Simulation summary

| Formula | Symmetry | Method | Computed E_gap [eV] | experiment |
|---|---|---|---|---|
| orthorhombic GeTe | Cmc2_1 | r2SCAN+rVV10 | 0.6 | GeTe (distorted rock salt, R3m): band gap 0.6 eV |
| tetragonal TlAlTe2 | I4/mcm | HSE06 | 1.0 | - |
| PbZr(AsO4)2 | C2/m | HSE06 | 5.0 | - |
| trigonal RaAcAu3Pb | P3m1 | r2SCAN | 0.0 | - |
| rhombohedral CaTh2Cu2P4 | R-3m | r2SCAN | 0.3 | - |
| monoclinic PtSO4 | C2/c | r2SCAN | 2.2 | - |
| BaSrPt2P2 | P-3m1 | r2SCAN+rVV10 | 0.0 | - |
| hexagonal LiZn4AsSe3 | P6_3mc | HSE06+D3 | 2.0 | - |
| tetragonal HgPb5Bi2 | I4/mmm | r2SCAN+rVV10 | 0.0 | - |
| orthorhombic Rb2PbO3 | Cmc2_1 | r2SCAN+rVV10 | 1.9 | - |
| trigonal Li2HfN2 | P-3m1 | HSE06 | 2.9 | - |
| PdPtS2 | Pmmm | HSE06 | 1.0 | - |
| cubic LiH | Fm-3m | evGW0 | 5.3 | - |
| tetragonal Rb2BaBiH | P4/mmm | HSE06 | 1.0 | - |
| cubic Ac2CdSe4 | Fd-3m | HSE06 | 1.5 | - |
| monoclinic NbS2ICl | Cm | HSE06 | 1.1 | - |